First-principles data

compound, symmetry, system, measured, method, remark, result
TlNbO3, P4mm, -, -, RPA@r2SCAN, -, E_form -2.19 eV atom⁻¹
Co4AlIn2Ge, Pmmm, +4.5% biaxial strain in the (001) plane, -, r2SCAN+rVV10, -, net spin moment 0.38 Bohr magnetons per atom
rhombohedral GaAl3BAs5, "R3m, no. 160", "(0001) biaxial strain, ε = +1.5%", -, GFN1-xTB (tight binding), without LO-TO splitting, highest phonon wavenumber at q = 0 (without LO–TO splitting) 598 cm⁻¹
trigonal KMgPCl6, "P312, no. 149", "(10-10) biaxial strain, ε = +1.2%", -, GGA-PBEsol, -, softest optical mode frequency at q = 0 (negative if unstable) 56.46 cm⁻¹; mean electronic dielectric constant ε∞ 3.229; directionally averaged long-wavelength refractive index 1.797
hexagonal LuCuSi, "P63/mmc, no. 194", -, volume 17.33 Å³/atom (diffraction), PET-OMAD-S (machine-learned potential), -, volume per atom 16.9 Å^3/atom
ZrPtNiZn, Imm2, -, -, HSE12s, -, calculated Eg 0.00 eV
tetragonal TaMo2, "P4/mmm, no. 123", -, -, PET-OMat-S (machine-learned potential), -, compression modulus 233 GPa
MnMgC2O6, R-3, -, -, LDA+U, -, largest local magnetic moment (spin contribution) 4.619 μB
orthorhombic Nb6VAl, "Cmmm, no. 65", -, -, AM05, -, calculated Eg 0.00 eV
tetragonal Ti2Ni, "I4/mcm, no. 140", -, -, PET-OMat-S (machine-learned potential), -, softest optical mode frequency at q = 0 (negative if unstable) 119.4 cm⁻¹
triclinic K2Sb2STe2Se, "P1, no. 1", -, -, MS-B86bl, -, volume per atom 40.7 Å^3/atom
orthorhombic Be4SO3, "Amm2, no. 38", "+2% equibiaxial strain in (001), other strain components zero", -, r²SCAN, -, calculated minimum direct band gap 3.544 eV
trigonal HfZrPtS6, "P3m1, no. 156", -, -, rVV10, without LO-TO splitting, highest phonon wavenumber at q = 0 (without LO–TO splitting) 335 cm⁻¹
trigonal Sr3SSe2, "P-3m1, no. 164", -, -, r²SCAN, -, D_calc 4.204 g/cm³; mean distance to the closest neighbouring atom 3.090 angstrom; lattice parameter a 4.384 angstrom; c lattice constant 10.75 angstrom; average distance from the Sr site to its 6 nearest neighbors 3.101 angstrom
orthorhombic Cu2GeSTe2, "Imm2, no. 44", uniaxial strain ∥ [001]: +3%, -, r²SCAN, -, softest optical mode frequency at q = 0 (negative if unstable) 54.52 cm⁻¹
trigonal MgLaNi2P2, "P-3m1, no. 164", -, -, N12, -, "near-Fermi-level density of states (DOS, window half-width ≈ 0.2 eV) 0.457 states/eV per atom"